## Hf3NbNi2 (No. 42)
DFT-LDA results
computed band-gap energy: 0.00 eV

## CaMgSe2 (No. 63)
DFT-LDA results
computed band-gap energy: 2.26 eV

## WMo2 (No. 65)
DFT (PBEsol) results
computed band-gap energy: 0.00 eV

## Sn3S2Se4 (No. 156)
hybrid DFT (HSE06) results
computed band-gap energy: 1.13 eV

## Sr2RhAl (No. 160)
hybrid DFT (HSE06) results
computed band-gap energy: 0.00 eV

## La2AgCu (No. 225)
hybrid DFT (HSE06) results
computed band-gap energy: 0.00 eV

## LuAlSi (No. 109)
r²SCAN+SOC results
computed band-gap energy: 0.00 eV

## InAlTe3 (No. 9)
hybrid DFT (HSE06) results
computed band-gap energy: 1.62 eV

## HfCo5 (No. 65)
hybrid DFT (HSE06) results
remark: doubtful: the cell isn't fully relaxed
computed band-gap energy: 0.00 eV

## TaNb2Sb3 (No. 44), at p = 3 GPa
HSEsol results
computed band-gap energy: 0.00 eV

## H3F2 (No. 1), at p = 6 GPa
HSE06+D3(BJ) results
computed band-gap energy: 10.86 eV

## CoAg5 (No. 65), with the lattice vectors of PtAg5
DFT (PBEsol) results
computed band-gap energy: 0.00 eV

## Ba4Sr2Te5S (No. 8)
DFT (PBEsol) results
computed band-gap energy: 1.44 eV

## LiLa2AuO2Se2 (No. 115), biaxially strained by +0.8% in the (001) plane
DFT (r2SCAN) results
computed band-gap energy: 1.59 eV

## β-Si3N4, +1.12% shear, axes [0001] and [1-100]
hybrid DFT (HSE06) results
computed band-gap energy: 5.79 eV
measured: unstrained Si3N4 (amorphous): band gap = 5.0 eV (298 K)

## ScNbO4 (No. 36), biaxially strained by +1.6% in the (001) plane
HSEsol results
computed band-gap energy: 4.34 eV
measured: unstrained ScNbO4 (monoclinic wolframite-type, P2/c): band gap = 4.8 eV (powder, UV-vis diffuse reflectance)

## fct CoPt, -1% strain applied along the [001] axis
TM results
computed band-gap energy: 0.00 eV
measured: unstrained CoPt (phase not stated): band gap = 0 eV (metallic, no gap)

## Ra2SrHf2O7 (No. 139), with the lattice vectors of Ba2SrHf2O7
hybrid DFT (HSE06) results
computed band-gap energy: 5.13 eV

## In2GaAsPSb (P1)
DFT (PBEsol) results
computed band-gap energy: 0.00 eV

## AuBr3 (P-1)
rVV10 results
computed band-gap energy: 0.54 eV

## Ga3AlN2P2 (No. 156)
DFT (r2SCAN) results
computed band-gap energy: 0.00 eV

## In2GaAlAs3P (No. 8), biaxially strained by -1% in the (001) plane
DD-RSH-CAM results
computed band-gap energy: 1.35 eV

## Zr5VC2N4 (No. 187)
hybrid DFT (HSE06) results
computed band-gap energy: 0.00 eV

## Al2SiO5 (Pnnm)
HISS results
computed band-gap energy: 7.92 eV
measured: band gap = 9.2 eV (andalusite, 300 K, normal-incidence specular reflectance)

## LuBr2I (Cmcm)
PBE0-1/3 results
computed band-gap energy: 4.76 eV

## Hf3S2SeTe3 (R3)
HISS results
remark: doubtful
computed band-gap energy: 0.54 eV

## ErAu5 (No. 216)
HSEsol results
computed band-gap energy: 0.00 eV

## In5PAs4 (No. 44)
HISS+SOC results
computed band-gap energy: 0.88 eV

## BeZnHgTe3 (No. 9)
DD-RSH-CAM+SOC results
computed band-gap energy: 1.84 eV

## Mg2AgZn2Hg (C2/m)
hybrid DFT (HSE06) results
computed band-gap energy: 0.00 eV

## BaMnWO6 (P312), -1% uniaxial strain along [11-20]
GW (G₀W₀@r²SCAN) results
computed band-gap energy: 3.67 eV

## Mn9CoPt2 (P-3m1)
AM05 results
remark: not the ground state
computed band-gap energy: 0.00 eV